Calculated properties

compound; symmetry; case; method; remark; result; measured
rhombohedral GeSe; R3m; -; GW (G₀W₀@PBE); doubtful: the step to a band edge, which was taken from another method's bands, may not hold here; calculated E_g^dir 0.236 eV; GeSe (Pnma): smallest direct gap 1.15 eV (single crystal, room-temperature absorption)
Mo2ZrO8; -; atomically thin sheet, +1.6% uniaxial strain in its plane, at right angles to a shortest lattice vector; PBEsol; -; "energy relative to the unstrained structure 0.895 meV/atom; uniaxial stress (tension positive) 0.880 N/m"; -
Nb5MoN6; Amm2; -; LDA; -; average DOS within approximately ±0.4 eV of the Fermi level 0.231 states/eV per atom; -
ordered AsBrCl0.5I1.5; -; atomically thin sheet; MS2; doubtful; IP 6.63 eV; -
In2GaAlAs4; Pmm2; -; PBEsol; without LO-TO splitting; highest optical phonon frequency at Γ 338 cm-1; -
TiS; P-6m2; -; PBEsol; -; cell volume per atom 14.3 Å3/atom; TiS (R-3m): volume 14.86 Å³/atom (diffraction)
NiCo2Mn; Pmma; +1% uniaxial strain along [010]; PBE; doubtful; magnetization M 1.34 μB per atom; -
ordered Cd0.5Zn0.5Sc2O4; F-43m; -; PBEsol; -; conduction-band effective mass 0.38 m0; -